NiSn in P6₃/mmc, on the lattice of PtSn | BLYP | magnetic moment per atom 0.0 μB per atom
Li₂ZnGeS₂Se₂ in C2 | MS-PBEl | electron effective mass 0.26 m_e
scheelite-type CaMoO4 in I41/a, +3% uniaxial strain along [110] | HSE06+BSE | binding energy of the lowest Q = 0 exciton 1.405 eV | excitation energy of the lowest-lying bright excitonic state 3.944 eV | refractive index at 589 nm including excitonic effects 2.072 [measured: unstrained CaMoO4 (powellite, I41/a): refractive index 1.97 (at 589 nm, single listed index)]
SrHN in Cmcm | GGA-PBEsol | electron effective mass 0.30 m_e
CsTiO6I in P312, -1% biaxial strain in the (0001) plane | r²SCAN | out-of-plane strain ε⊥ for the (0001) orientation 0.657 %
Pd3Ag in Pm-3m | LDA+SOC | density of states within about 0.2 eV of the Fermi energy 1.079 states/eV per atom
Ag3Al in Cmmm, on the lattice of Zn3Al | r²SCAN | minimum optical phonon frequency ω_min at the Γ point (imaginary modes negative) 55.88 1/cm | λep 0.229 | electronic MFP λe (T = 300 K) 24.46 nm
gallium monosulfide in R3m, +1.5% biaxial strain in the (0001) plane | MVS | computed Eg^dir 2.575 eV [measured: unstrained GaS (P63/mmc): smallest direct gap 2.92 eV (modulated reflectance at room temperature)]
Sn2SSe3 in C2 | LDA (remark: doubtful: it relaxed to a cell whose proportions differ from the given one's by over 8%; without LO-TO splitting) | highest Γ-point phonon frequency 317 1/cm
Mg₂GaSi in C2 | BEEF-vdW | density of states within about 0.4 eV of the Fermi energy 0.223 states/eV per atom
TlPS2Se2 in C2 | GGA-PBEsol (remark: without LO-TO splitting) | highest Γ-point phonon frequency 540 1/cm
TaMoN₂ in P321 | r²SCAN+SOC | E_f -0.8 eV/atom
AgGa in P6̄m2 | GGA-PBEsol | computed Eg 0.0 eV
Zn₈SeTe₇ in P3m1 | LDA | electron effective mass 0.09 m_e
CdNiSnSe₄ in I4̄ | SCAN+rVV10 (remark: not the ground state; doubtful: the run may have ended in a false, metastable or unconverged electronic or spin state) | density of states within about 0.2 eV of the Fermi energy 0.500 states/eV per atom | spin polarisation near the Fermi level -98.58 %
CaPd₃B in P4mm | PET-OMat-S (machine-learned potential) | average volume per atom 16 A^3/atom